Calculated properties

1. SrAl2Si2 (P-3m1), at 2 GPa: AM05 V/N 21.5 Å³ per atom
2. anatase (TiO2): PET-OMAD-S (machine-learned potential) energy per atom referenced to the Pnma structure -50.79 meV atom⁻¹
3. ordered Sn0.5Ge0.5S0.5Te0.5 (R3m): r²SCAN formation energy per atom -0.20 eV atom⁻¹
4. Si4CGe3 (Pm), +3.6% uniaxial strain along [001]: GGA-PBE lattice parameter a 6.470 Å, b 3.749 Å, c lattice constant 12.80 Å, mass density 3.660 g/cc, mean nearest-neighbour distance 2.224 Å, shortest C–neighbor distance in the first coordination shell 1.944 Å
5. hexagonal close-packed Zn, +2% uniaxial strain along [0001]: GGA-PBE lattice parameter a 2.630 Å, c lattice constant 5.219 Å, mass density 6.944 g/cc, mean nearest-neighbour distance 2.630 Å, shortest Zn–neighbor distance in the first coordination shell 2.630 Å, maximum first-shell bond length around zinc 3.019 Å; vs experiment: unstrained Zn (P63/mmc): a = 2.665, c = 4.947 Å (293 K); unstrained Zn (distorted hcp, P63/mmc): density = 7.14 g/cm³ (298 K)
6. Pt3Ag (Cmmm): MACE-MPA-0 (machine-learned potential) formation energy per atom 0.00 eV atom⁻¹
7. 4H-SiC (P63mc), started as P63mc: rev-vdW-DF2 V/N 10.4 Å³ per atom; vs experiment: SiC (R3m): volume = 10.36 Å³/atom (diffraction)
8. Ba2LaTaO6 (C2/m): HSE06@PBE theoretical band gap 5.32 eV
9. Ga4N3As (Amm2), at 1.5 GPa: GFN1-xTB (tight binding) V/N 15.2 Å³ per atom
10. alpha-quartz SiO2 (P3121): BKS (force field) V/N 12.7 Å³ per atom; vs experiment: volume = 13.03 Å³/atom (diffraction)
11. Pb3S2Se (P-3m1), +0.75% uniaxial strain along [0001]: PBEsol0 theoretical minimum direct energy gap 1.277 eV
12. ordered Cd0.5Zn0.5O (P3m1), +1.5% biaxial strain in the (10-10) plane: PBEsol+U E_strain 2.847 meV atom⁻¹, mean in-plane normal stress in the tension-positive convention 2.211 GPa